Simulation summary

cubic BaF$_{2}$ / AFQMC on cohesion (with the RPA's size correction) / cohesive energy from auxiliary-field quantum Monte Carlo: 5.359 eV per atom / fraction of the cohesive energy due to electron correlation: 25 % [measured: cohesive energy 367.4 kcal/mol, or 5.311 eV per atom]
Cs6Ni5F16 (Cmce) / r²SCAN+U / shear modulus of elasticity: 16 GPa / elastic modulus (E): 41 GPa
LiZnP (F-43m) / AFQMC on the volume (with the RPA's size correction) / AFQMC bulk modulus: 71.5 GPa / AFQMC atomic volume: 15.61 Å^3/atom / ΔV/V (AFQMC − DFT): 1.9 % [measured: volume 16.08 Å³/atom (diffraction)]
juangodoyite Na$_{2}$CuC$_{2}$O$_{6}$ / r2SCAN meta-GGA / mean atomic volume: 12 Å^3/atom [measured: volume 11.52 Å³/atom (120 K, diffraction)]